Comparing methods with experiment: lattice constant a

Th2Al (I4/mcm): calculated: DFT-r2SCAN 7.723 Å | lab: 7.616 Å (CuAl2 type); 7.62 Å (tetragonal, X-ray diffraction); 7.614 Å (CuAl2 type); 7.618 Å
ScMnO3 (P63cm): calculated: PBE+U 5.917 Å; DFT-PBEsol 5.797 Å | lab: 5.83 Å (hexagonal, LuMnO3 type); 5.826 Å (hexagonal, LuMnO3 type); 5.833 Å (hexagonal)
BaLiP (P63/mmc): calculated: DFT-r2SCAN 4.509 Å; DFT-HSE06 4.497 Å; DFT-PBEsol 4.474 Å | lab: 4.5 Å (diffraction cell quoted from ICSD 416890)
NaCaIrH6 (F-43m): calculated: DFT-r2SCAN 7.175 Å | lab: 7.23 Å (powder diffraction)
Na3PaF8 (I4/mmm): calculated: DFT-PBEsol 5.452 Å; DFT-r2SCAN 5.422 Å | lab: 5.487 Å (tetragonal); 5.493 Å (diffraction); 5.441 Å (100 K, diffraction)
Tl (P63/mmc): calculated: DFT-HSE06 3.559 Å; DFT (LDA) 3.407 Å; DFT-PBEsol 3.491 Å; DFT-r2SCAN 3.54 Å; DFT-PBE 3.613 Å | lab: 3.457 Å (α)
CaAgF4 (I4/mcm): calculated: DFT-r2SCAN 5.509 Å | lab: 5.493 Å (KBrF4 type); 5.49 Å (powder, Guinier X-ray photographs)
Ba2ZnN2 (I4/mmm): calculated: DFT-r2SCAN 4.171 Å; DFT-PBEsol 4.124 Å; DFT-PBE 4.2 Å | lab: 4.152 Å (diffraction)
anti-Th3P4-type La4Sb3: calculated: DFT-PBE 9.711 Å; DFT-PBEsol 9.568 Å | lab: 9.63 Å (diffraction)
rutile PdO2: calculated: DFT-PBEsol 4.51 Å; DFT-PBE 4.569 Å | lab: 4.483 Å (powder)
Zr2Ir6B (Fm-3m): calculated: DFT-r2SCAN 8.072 Å | lab: 7.99 Å (powder, X-ray diffraction)
CaMg2N2 (P-3m1): calculated: DFT-r2SCAN 3.53 Å; DFT-PBEsol 3.526 Å; DFT-PBE 3.555 Å | lab: 3.54 Å